DFT results

formula	symmetry	system	expt.	functional	result
Ti₃Nb₃C₄Si₂	P3m1	-	-	PBEsol	density of states within about 0.4 eV of the Fermi energy 0.397 states/eV per atom
Au₄N₃Br₃	C2	-	-	PBE	lowest zone-center optical phonon frequency (negative if imaginary) -131.6 cm⁻¹
MnPbO₄	Cmmm	-	-	LDA+U	atomic volume 11.5 A^3/atom
Mg₇ZnSe₆Te₂	Amm2	-	-	PBE+D3(BJ)+U	me* 0.19 mₑ
CuO₂	Cmcm	P = 10 GPa	-	r²SCAN+D3(BJ)	density of states within about 0.2 eV of the Fermi energy 0.775 states/eV per atom
Ba₂ZrTaO₆	P4/mmm	-	-	SevenNet-0 (machine-learned potential)	Voigt–Reuss–Hill shear modulus 76.02 GPa; E_Hill 196.1 GPa; c11 288.8 GPa; c12 89.44 GPa; c13 89.28 GPa; c33 283.5 GPa
FeSe	Cmme	-	a = 5.309, b = 5.331, c = 5.487 Å (50 K, neutron powder diffraction, on the paper's own axes); FeSe (P4/nmm): density 6.7 g/cm³ (300 K)	rev-vdW-DF2	a 5.086 angstrom; b-axis length 5.180 angstrom; c lattice constant 5.570 angstrom; mass per unit volume 6.103 g/cc; average distance from each atom to its closest neighbor 2.331 angstrom; min. Fe–1NN distance 2.331 angstrom
ZrAgZnC2	I-4m2	-	-	MACE-MPA-0 (machine-learned potential)	lowest zone-center optical phonon frequency (negative if imaginary) 56.58 cm⁻¹